Computed values

Calculations on ZnCu2O3 [Cmmm] with HSE06 hybrid DFT yield a DOS near EF (about ±0.2 eV) of 0.270 states/eV per atom.
With r²SCAN+rVV10, we obtain for RuPd2NiSi4 [Pm] (-0.5% uniaxial strain parallel to [010]) a DOS near EF (about ±0.2 eV) of 0.211 states/eV per atom.
With DFT (PBEsol), we obtain for ScPd6Te [P4/mmm] a DOS near EF (about ±0.2 eV) of 0.572 states/eV per atom, a G_Hill of 58.38 GPa, a polycrystalline Young's modulus (Hill) of 156.8 GPa, a C11 of 229.3 GPa, a C12 of 136.6 GPa and a C13 of 137.0 GPa.
Calculations on Pt5CuP [P4/mmm] (in the unit cell of Pt5AgP) with MS1 yield a DOS near EF (about ±0.2 eV) of 0.795 states/eV per atom.
With HSE06 hybrid DFT, we obtain for MoNi5Al4 [P4/mmm] (+1% biaxial strain in the (001) plane) a DOS near EF (about ±0.2 eV) of 0.368 states/eV per atom.
Calculations on Sc5BiSe4 [Immm] (+1% biaxial strain in the (001) plane) with HSE06 hybrid DFT yield a DOS near EF (about ±0.2 eV) of 0.463 states/eV per atom.
Calculations on MgLa3O [Pm-3m] (P = 1 GPa) with vdW-DF2 yield a DOS near EF (about ±0.2 eV) of 0.871 states/eV per atom.
Calculations on BaCoO2H [P4/mmm] with SCAN+rVV10 yield a DOS near EF (about ±0.2 eV) of 0.350 states/eV per atom, a spin polarization near the Fermi level of -31.66 % and a largest local magnetic moment (spin contribution) of 2.024 Bohr magnetons.
With r2SCAN meta-GGA, we obtain for Hf2TiNiSi4 [Pmm2] a DOS near EF (about ±0.2 eV) of 0.417 states/eV per atom.
With HSEsol+SOC, we obtain for La2AlO2 [I4/mmm] a DOS near EF (about ±0.2 eV) of 0.729 states/eV per atom.
Calculations on Rh7Li [Fm-3m] with DFT (PBEsol) yield a DOS near EF (about ±0.2 eV) of 1.131 states/eV per atom, a G_Hill of 137.7 GPa, a polycrystalline Young's modulus (Hill) of 349.6 GPa, a C11 of 370.4 GPa, a C12 of 193.3 GPa and a C44 of 185.2 GPa.
Calculations on ZrTaSTe3 [P3m1] with DFT-LDA yield a DOS near EF (about ±0.2 eV) of 0.670 states/eV per atom.
Calculations on PdAg2CuIn2 [P3m1] with DFT-LDA yield a DOS near EF (about ±0.2 eV) of 0.261 states/eV per atom.
Calculations on SrCaPd2In4Si2 [C2] with DFT (PBEsol) yield a DOS near EF (about ±0.2 eV) of 0.285 states/eV per atom.
Calculations on Ba2PtNi3 [R-3m] with DFT (PBEsol) yield a DOS near EF (about ±0.2 eV) of 0.498 states/eV per atom, a G_Hill of 30.46 GPa, a polycrystalline Young's modulus (Hill) of 82.50 GPa, a C11 of 133.3 GPa, a C12 of 70.02 GPa and a C13 of 74.52 GPa.
Calculations on USn2 [Cmmm] with HSE06 hybrid DFT yield a DOS near EF (about ±0.2 eV) of 0.425 states/eV per atom, a spin polarization near the Fermi level of 2.40 % and a largest local magnetic moment (spin contribution) of 2.563 Bohr magnetons. Experiment gives it an ordered moment of 1.56 μB (for U, 1.5 K, neutron powder diffraction).